DFT results

HfTaSi$_2$O$_8$ in #12, biaxial ε$_∥$ = -1.5%, (100) plane by r2SCAN (remark: doubtful) => electronic DOS in a window of about ±0.4 eV centered on the Fermi energy 0.079 states/eV per atom
Sn2Si6C7Ge in P3m1, +2.4% biaxial strain in the (0001) plane by GFN1-xTB (tight binding) => electronic DOS in a window of about ±0.4 eV centered on the Fermi energy 0.029 states/eV per atom, E(ε) − E(0) 15.55 meV atom⁻¹, mean biaxial stress (tension positive) 7.820 GPa
SnSTe in #156, +1% axial strain in the [0001] direction by PBE+D3(BJ) => electronic DOS in a window of about ±0.4 eV centered on the Fermi energy 0.391 states/eV per atom, E(ε) − E(0) 0.171 meV atom⁻¹, σ$_{uniaxial}$ (tensile > 0) 0.232 GPa
NbAsP in #8, -2.25% axial strain in the [010] direction by MS2 => electronic DOS in a window of about ±0.4 eV centered on the Fermi energy 0.134 states/eV per atom
CrGa$_4$ intermetallic in #229 by LDA => electronic DOS in a window of about ±0.4 eV centered on the Fermi energy 0.135 states/eV per atom
Fe$_2$PtPd intermetallic in #123, AFM, alternating (100) planes by PBEsol => electronic DOS in a window of about ±0.4 eV centered on the Fermi energy 1.550 states/eV per atom, largest atomic spin magnetic moment 2.709 μ_B, relative energy vs. the run started from ferromagnetic order 276.8 meV per Fe atom
hafnium tantalum vanadium carbide Hf$_2$Ta$_3$V$_2$C$_7$ in #160, biaxial ε$_∥$ = +2.4%, (0001) plane by PBEsol => electronic DOS in a window of about ±0.4 eV centered on the Fermi energy 0.342 states/eV per atom, E(ε) − E(0) 21.58 meV atom⁻¹, mean biaxial stress (tension positive) 13.25 GPa
tungsten hafnium oxide WHf$_3$O$_8$ in #12, constrained to the WTi$_3$O$_8$ lattice by AM05+U => electronic DOS in a window of about ±0.4 eV centered on the Fermi energy 0.427 states/eV per atom
zinc cadmium lead oxide ZnCdPbO$_3$ in #99 by LDA => electronic DOS in a window of about ±0.4 eV centered on the Fermi energy 0.066 states/eV per atom
Ag$_2$CuHgAs$_2$S$_6$ in #1 by r2SCAN => electronic DOS in a window of about ±0.4 eV centered on the Fermi energy 0.395 states/eV per atom
vanadium niobium nitride VNb$_5$N$_6$ in #187 by PBE => electronic DOS in a window of about ±0.4 eV centered on the Fermi energy 0.278 states/eV per atom
Ti3V3Al2C4 in P3m1, on the lattice of Ti3Ta3Al2C4 by PBE => electronic DOS in a window of about ±0.4 eV centered on the Fermi energy 0.533 states/eV per atom
Zr4GeSb7 in Pm by LAK => electronic DOS in a window of about ±0.4 eV centered on the Fermi energy 0.260 states/eV per atom
tin copper telluride Sn$_2$Cu$_5$Te$_7$ in #5, -1% axial strain in the [001] direction by PBEsol => electronic DOS in a window of about ±0.4 eV centered on the Fermi energy 0.269 states/eV per atom, E(ε) − E(0) 0.305 meV atom⁻¹, σ$_{uniaxial}$ (tensile > 0) -0.405 GPa
HfZr2VN4 in Pmm2, no spin by LDA => electronic DOS in a window of about ±0.4 eV centered on the Fermi energy 0.502 states/eV per atom
tantalum tungsten carbide Ta$_3$W$_3$C$_5$ in #8 by vdW-DF2 => electronic DOS in a window of about ±0.4 eV centered on the Fermi energy 0.393 states/eV per atom
TiVO4 in Pmc21, +1% biaxial strain in the (001) plane by PBE => electronic DOS in a window of about ±0.4 eV centered on the Fermi energy 0.223 states/eV per atom, DOS spin polarization near E$_F$ 75.61 %, largest atomic spin magnetic moment 1.010 μ_B, E(ε) − E(0) 1.477 meV atom⁻¹, mean biaxial stress (tension positive) 1.671 GPa
copper indium tin oxide CuInSnO$_4$ in #26, pressure: 2.5 GPa by r2SCAN => electronic DOS in a window of about ±0.4 eV centered on the Fermi energy 0.179 states/eV per atom
zirconium aluminum carbide Zr$_3$Al$_3$C$_5$ in #194 by PBEsol => electronic DOS in a window of about ±0.4 eV centered on the Fermi energy 0.093 states/eV per atom
IrNiCuAl$_3$ intermetallic in #63, constrained to the CoNiCuAl$_3$ lattice by r2SCAN => electronic DOS in a window of about ±0.4 eV centered on the Fermi energy 0.342 states/eV per atom
vanadium antimonide V$_3$Sb$_7$ in #229, constrained to the Mo$_3$Sb$_7$ lattice by revTPSS => electronic DOS in a window of about ±0.4 eV centered on the Fermi energy 0.849 states/eV per atom
L10 PtCo in #123 by PBEsol (remark: not the ground state) => electronic DOS in a window of about ±0.4 eV centered on the Fermi energy 1.561 states/eV per atom, largest atomic spin magnetic moment 1.506 μ_B; vs lab value: ordered moment = 1.7 μB (for Co, on a powder)
ordered Si$_{1.5}$Ge$_{0.5}$C in #156, pressure: 5 GPa by GFN1-xTB (tight binding) => electronic DOS in a window of about ±0.4 eV centered on the Fermi energy 0.138 states/eV per atom
SnSi11 in C222, at 3 GPa by r2SCAN => electronic DOS in a window of about ±0.4 eV centered on the Fermi energy 0.335 states/eV per atom
TiNbCN in #8, (001) biaxial strain, ε$_∥$ = +1.5%, ε$_⊥$ = 0 by r2SCAN => electronic DOS in a window of about ±0.4 eV centered on the Fermi energy 0.345 states/eV per atom, E(ε) − E(0) 9.430 meV atom⁻¹, mean biaxial stress (tension positive) 9.653 GPa
MnP-type palladium monosilicide by PBE => electronic DOS in a window of about ±0.4 eV centered on the Fermi energy 0.290 states/eV per atom
ordered Pd$_2$Ge$_{0.5}$Si$_{0.5}$ in #59 by PBE => electronic DOS in a window of about ±0.4 eV centered on the Fermi energy 0.469 states/eV per atom
CsCl-type PdMn, biaxial ε$_∥$ = +3%, (110) plane by PW91+SOC => electronic DOS in a window of about ±0.4 eV centered on the Fermi energy 0.582 states/eV per atom, largest atomic spin magnetic moment 3.862 μ_B; vs lab value: unstrained PdMn (P4/mmm): ordered moment = 4.4 μB (for Mn, neutron diffraction)
TiTe2 in Pa-3, on the lattice of HfTe2 by PBEsol => electronic DOS in a window of about ±0.4 eV centered on the Fermi energy 1.378 states/eV per atom, DOS spin polarization near E$_F$ 23.07 %, largest atomic spin magnetic moment 0.289 μ_B
Ga3O4 in Fd-3m by r²SCAN+rVV10 => electronic DOS in a window of about ±0.4 eV centered on the Fermi energy 0.202 states/eV per atom
hafnium molybdenum nitride HfMo$_2$N$_3$ in #12 by WC => electronic DOS in a window of about ±0.4 eV centered on the Fermi energy 0.361 states/eV per atom
Ag$_2$Ni$_3$SbO$_8$ in #166 by r2SCAN => electronic DOS in a window of about ±0.4 eV centered on the Fermi energy 0.378 states/eV per atom, DOS spin polarization near E$_F$ 86.84 %, largest atomic spin magnetic moment 1.088 μ_B